Calculated properties

According to DFT (PBEsol), Cu6SiSn in #25 has a lattice parameter a of 4.137 Å, a b lattice parameter of 5.472 Å, a length of lattice vector c of 4.506 Å, a volumetric mass density of 8.597 g/cm3 and a mean distance to the closest neighbouring atom of 2.531 Å. According to DFT (PBE), GeO8Ti3 in #8 has a heat of formation of -2.66 eV/atom. According to r2SCAN meta-GGA, AsCNb2 MAX phase (+2.4% biaxial strain in the (0001) plane) has an electronic density of states near the Fermi level (within about 0.2 eV) of 0.318 states/eV per atom, a strain energy E_s of 17.68 meV atom⁻¹ and an average in-plane normal stress (+ tensile, − compressive) of 8.127 GPa. At the PET-OMat-S (machine-learned potential) level, HfTaC2 in P-4m2 (+2% biaxial strain in the (100) plane, other dimensions held) shows a strain energy E_s of 15.13 meV atom⁻¹ and an average in-plane normal stress (+ tensile, − compressive) of 7.807 GPa. According to DFT (PBEsol), a freestanding sheet of carbon (+2.4% uniaxial strain in its plane, at right angles to a shortest lattice vector) has a strain energy E_s of 15.51 meV atom⁻¹ and a uniaxial stress as force per unit width (positive for tension) of 7.845 N/m. At the PET-OMat-S (machine-learned potential) level, H2KNaS2 in #49 (remark: doubtful: it relaxed to a cell whose proportions differ from the given one's by over 8%) shows a bulk modulus of 11 GPa. According to r²SCAN+rVV10, KPb2ScSe6 in #38 has a calculated energy gap of 0.00 eV. According to GLLB-SC, Ca2HgI2MgN2 in #35 has an average electron effective mass of 0.40 mₑ. At the PBE0@PBE level, rhombohedral potassium niobate shows a calculated min. direct gap of 5.860 eV. According to MACE-MPA-0 (machine-learned potential), hexagonal lanthanum oxide in #164 (+3% uniaxial strain along [11-20]) has a volume of 16.6 Å3/atom. When unstrained La2O3 (Ia-3) is measured, the volume is 18.62 Å³/atom (diffraction). At the DFT (PBEsol) level, GeO4Sn in #65 (+4.5% uniaxial strain along [100]) shows a lattice parameter a of 6.741 Å, a b lattice parameter of 6.599 Å, a length of lattice vector c of 3.003 Å, a volumetric mass density of 6.348 g/cm3, a mean distance to the closest neighbouring atom of 1.961 Å and a mean strain normal to the load axis of -0.649 %. At the DFT (PBEsol) level, O6Pb2SnTi in #123 (at 15 GPa) shows a calculated energy gap of 1.58 eV. According to WC, cadmium chloride in #136 (remark: doubtful) has a harmonic mean of the directional hole effective masses of 1.606 mₑ. According to DFT (PBE), Cd2SnGeO6 in R3 has a lattice parameter a of 5.483 Å, a length of lattice vector c of 13.68 Å, a volumetric mass density of 7.163 g/cm3, a mean distance to the closest neighbouring atom of 2.014 Å, a smallest first-neighbour distance of germanium of 1.925 Å and a first-shell Ge bond distance (max.) of 1.969 Å. According to SevenNet-0 (machine-learned potential), Cd2O3Zn in #187 has a bulk modulus of 113 GPa. According to DFT (PBEsol), K2BaGeO4 in I-4 has a volume of 19.9 Å3/atom. At the HSE06@PBE level, β-silicon nitride (+1.2% biaxial strain in the (0001) plane) shows a calculated energy gap of 5.89 eV. When unstrained Si3N4 (amorphous) is measured, the band gap is 5.0 eV (approximate value). According to DFT (PBEsol), BaO6Zr3 in #123 has a volume of 13.9 Å3/atom. According to BLYP+D3, MgCd5S6 in P3m1 has a volume of 25.3 Å3/atom. At the r2SCAN meta-GGA level, titanium disilicide in #225 shows an electronic density of states near the Fermi level (within about 0.2 eV) of 0.701 states/eV per atom, a mean Fermi velocity ⟨v_F⟩ of 5.151 10⁵ m/s, a spin polarization ratio near the Fermi energy of 29.35 % and a highest spin magnetic moment among all atomic sites of 0.473 μ_B. At the MACE-MPA-0 (machine-learned potential) level, GeNa2O4Sn in #187 shows a C11 of 51.57 GPa, a C12 of 161.2 GPa, a C13 of 32.23 GPa, a C33 of 151.8 GPa and a C44 of 45.43 GPa. At the MACE-MPA-0 (machine-learned potential) level, tin telluride in #62 (remark: doubtful: it includes the strain energy of another functional's geometry) shows a heat of formation of -0.28 eV/atom. As measured, SnTe (Fm-3m) has a formation enthalpy of -60.7 kJ/mol (298 K). According to LAK, Al2BiLaO6 in #155 (at 7.5 GPa) has a harmonic mean of the directional hole effective masses of 1.762 mₑ. At the AM05 level, SnWO5 in Cc (-2% uniaxial strain along [010]) (remark: doubtful) shows an average electron effective mass of 1.36 mₑ.